{"compound": "Al3Ta2C4", "space_group": "P63/mmc", "system": "(11-20) biaxial strain, ε = +1%", "method": "MACE-MPA-0 (machine-learned potential)", "volume [Å³ per atom]": 11}
{"compound": "LaYSc2O6", "space_group": "Cm", "system": "+2.25% uniaxial strain along [100]", "method": "PET-OMAD-S (machine-learned potential)", "volume [Å³ per atom]": 13}
{"compound": "4H-SiC", "space_group": "P63mc", "system": "+2% biaxial strain in the (11-20) plane", "measured": "unstrained SiC (24-layer polytype, R3m): volume 10.37 Å³/atom (diffraction)", "method": "EDIP (force field)", "volume [Å³ per atom]": 11}
{"compound": "Ni3Co2Si10", "space_group": "R-3m", "system": "(0001) biaxial strain, ε = -0.8%", "method": "MACE-MPA-0 (machine-learned potential)", "volume [Å³ per atom]": 13}
{"compound": "VWN2", "space_group": "P3m1", "method": "PET-OMat-S (machine-learned potential)", "volume [Å³ per atom]": 10}
{"compound": "BaAlSiH", "space_group": "P3m1", "method": "GGA-PBE", "volume [Å³ per atom]": 21}
{"compound": "Ta4Ag2O11", "space_group": "R-3c", "method": "r2SCAN meta-GGA", "volume [Å³ per atom]": 12}
{"compound": "Sn3Si5", "space_group": "Cmm2", "system": "+1% strain applied along the [100] axis", "method": "GFN1-xTB (tight binding)", "volume [Å³ per atom]": 25}
{"compound": "anatase (TiO2)", "system": "(001) biaxial strain, ε = -1%", "measured": "unstrained TiO2 (I41/amd): volume 11.37 Å³/atom (298 K, diffraction)", "method": "PET-MAD-S 1.6+D3(BJ) (machine-learned potential)", "volume [Å³ per atom]": 11}
{"compound": "Ta3HfO8", "space_group": "R-3", "system": "at 3 GPa", "method": "GGA-PBEsol", "volume [Å³ per atom]": 11}
{"compound": "dhcp Al", "system": "at 6 GPa", "measured": "Al (Fm-3m) at ambient pressure: volume 16.41 Å³/atom (diffraction)", "method": "GGA-PBEsol", "volume [Å³ per atom]": 15}
{"compound": "Ni3Pt2Fe3", "space_group": "P4mm", "system": "-1.5% strain applied along the [110] axis", "method": "GGA-PBEsol", "volume [Å³ per atom]": 12}
{"compound": "HfMoSeTe3", "space_group": "P3m1", "system": "+2% biaxial strain in the (0001) plane", "method": "rev-vdW-DF2", "volume [Å³ per atom]": 27}
{"compound": "AlAg", "space_group": "Pm", "system": "(001) biaxial strain, ε = -1.5%", "measured": "unstrained AlAg (R-3m): volume 17.18 Å³/atom (diffraction)", "method": "GGA-PBEsol", "volume [Å³ per atom]": 16}
{"compound": "Al4Ir2Ru2Mo", "space_group": "P3m1", "system": "+3% strain applied along the [0001] axis", "method": "r2SCAN meta-GGA", "volume [Å³ per atom]": 17}
{"compound": "BaYMn2O6", "space_group": "C2/m", "measured": "BaYMn2O6 (P2): volume 11.58 Å³/atom (diffraction)", "method": "PBE+U", "volume [Å³ per atom]": 12}